formula & symmetry & case & method & computed E$_{gap}$ [eV] & experiment \\
\hline
Ag2MnCr2S6 & C2/m & (110) surface, 10.1 Å film & HSE06 hybrid DFT & 0.9 & - \\
monoclinic YHf$_2$Zr$_3$N$_6$(100) & C2/m, #12 & 20.6 Å thick & HISS & 0.0 & - \\
TiIrAu & C2/m & (100) surface, 8.7 Å film & HSE06 hybrid DFT & 0.0 & - \\
LaSeO3F & P21/m & - & r2SCAN meta-GGA & 4.6 & - \\
CrRh2 & Cmcm & (001) surface, 10.5 Å film & r2SCAN meta-GGA & 0.0 & - \\
monoclinic ordered CaS$_{0.8}$Se$_{0.2}$(010) & C2/m, #12 & 6.0 Å thick & HSE06 hybrid DFT & 2.3 & - \\
cubic YScAgZn(110) & F$\bar{4}$3m, #216 & 9.8 Å thick & DFT (PBEsol) & 0.0 & - \\
hexagonal NaGeP(10$\bar{1}$0) & P6$_3$mc, #186 & 12.5 Å thick & HISS & 0.6 & - \\
HgBiAs & R3m & - & HSE06 hybrid DFT & 0.0 & - \\
tetragonal Ti$_4$TaCo$_5$(110) & P4/mmm, #123 & 8.2 Å thick & DFT (PBEsol) & 0.0 & - \\
tetragonal CaMoO$_4$(110) & I4$_1$/amd, #141 & 10.4 Å thick & r2SCAN meta-GGA & 4.1 & bulk CaMoO4 (tetragonal scheelite, I41/a): band gap = 3.79 eV (powder, UV-vis diffuse reflectance) \\
orthorhombic ordered Mg$_{0.4}$Cd$_{0.6}$Se$_{0.4}$Te$_{0.6}$ & F222, #22 & - & DD-r2SCANH & 2.3 & - \\